Computed values

## cadmium hafnium oxide Cd2HfO4 [C2/m, monoclinic], (001)-plane biaxial strain: +2.25%, cell clamped out of plane
DD-RSH-CAM results
calculated Eg^dir: 4.153 eV

## tantalum germanide Ta2Ge [I4/mmm, tetragonal], constrained to the Ta2Sn lattice
DFT-PBEsol results
N(E) within ~0.2 eV of EF: 0.487 states/eV per atom
average electron speed at the Fermi level: 5.078 10⁵ m/s

## lithium niobium oxide Li5NbO5 [C2/m, monoclinic]
DFT (r2SCAN) results
wavenumber of the lowest-lying optical phonon at the Brillouin zone centre (negative if imaginary): 19.83 cm⁻¹

## LaAuGaAl2 intermetallic [Imm2, orthorhombic]
MACE-MPA-0 (machine-learned potential) results
GH: 41.23 GPa
Young's modulus E in the Hill approximation: 105.9 GPa
Poisson's ratio νH in the Hill approximation: 0.284
polycrystalline P-wave velocity: 4.337 km s⁻¹
polycrystalline shear wave velocity: 2.380 km s⁻¹
θD from elastic constants: 286.5 K

## Ruddlesden-Popper Ba2SnO4 [I4/mmm]
PBEsol0 results
wavenumber of the lowest-lying optical phonon at the Brillouin zone centre (negative if imaginary): 92.22 cm⁻¹

## rubidium erbium telluride RbErTe2 [R-3m, rhombohedral]
DFT-PBEsol results
volumetric mass density: 5.877 g/cm^3
average nearest-neighbour interatomic distance: 3.200 Å
lattice parameter a: 4.425 Å
mean distance d_avg of the 6 nearest atoms from the Rb site: 3.597 Å

## ordered Mg0.25Zn0.25Cd0.5Te0.5Se0.5 [Cm, monoclinic]
DD-RSH-CAM results
calculated band gap: 2.13 eV

## cadmium selenide CdSe [R3m, rhombohedral]
DSH results
calculated band gap: 1.74 eV
measured: CdSe (phase not stated): band gap 1.7 eV (n-type electrode)

## zirconium gallium iron nitride Zr6Ga2FeN3 [C2/m, monoclinic]
hybrid DFT (HSE06) results
magnetic moment per atom: 0.15 μB/atom

## β-Sn [I41/amd], +1% uniaxial strain along [001]
hybrid DFT (HSE06) results
calculated band gap: 0.00 eV
measured: unstrained Sn (I41/amd): band gap 0 eV (a metal, no gap)

## Cs4Br3I [Cmmm]
r2SCAN+SOC results
atomic volume: 51.4 Å³ per atom

## TiZnSi [Cmcm]
DFT (r2SCAN) results
atomic volume: 14.9 Å³ per atom

## Ge7C [Pm, monoclinic]
DFT-PBEsol results
remark: without LO-TO splitting
top zone-centre optical mode: 602 cm⁻¹

## Ti2NbCu intermetallic [Fm-3m, cubic]
DFT-PBEsol results
wavenumber of the lowest-lying optical phonon at the Brillouin zone centre (negative if imaginary): 181.3 cm⁻¹
electron-phonon interaction constant lambda: 0.469
electron MFP at 300 K: 3.103 nm

## barium manganese oxide Ba3Mn2O5 [Immm, orthorhombic], constrained to the Ba3Cu2O5 lattice
r2SCAN+rVV10 results
magnetic moment per atom: 0.70 μB/atom

## Cu4HfTe4 [I-42m]
PET-OMAD-S (machine-learned potential) results
wavenumber of the lowest-lying optical phonon at the Brillouin zone centre (negative if imaginary): 57.31 cm⁻¹

## rutile SnO2 [P42/mnm], +3.6% uniaxial strain along [001], other dimensions held
r2SCANh results
calculated band gap: 2.10 eV
measured: SnO2 (P42/mnm): band gap 3.5 eV (n-type electrode)

## HfSi2C3 [P3m1, trigonal]
DFT-PBEsol results
calculated Eg^dir: 0.931 eV

## MgVPb intermetallic [P4/nmm, tetragonal], pressure: 4 GPa
hybrid DFT (HSE06) results
N(E) within ~0.2 eV of EF: 0.460 states/eV per atom

## titanium selenide Ti3Se [Cmcm, orthorhombic]
DFT-PBEsol results
incompressibility: 139 GPa

## AuCd intermetallic [Pnma, orthorhombic]
DFT-PBEsol results
atomic volume: 18.1 Å³ per atom
measured: AuCd (Pm-3m): volume 18.30 Å³/atom (diffraction)

## KInS [P21/m]
DFT (r2SCAN) results
lattice parameter a: 6.108 Å
unit cell dimension b: 4.426 Å
lattice constant c: 7.398 Å
volumetric mass density: 3.380 g/cm^3
average nearest-neighbour interatomic distance: 2.825 Å
lattice angle β of the conventional cell: 114.0 degrees

## Pd10ZnHg [C2/m]
DFT (LDA) results
N(E) within ~0.4 eV of EF: 1.192 states/eV per atom

## CsNa2BiF6 [R3]
DFT (r2SCAN) results
enthalpy of formation: -2.82 eV atom⁻¹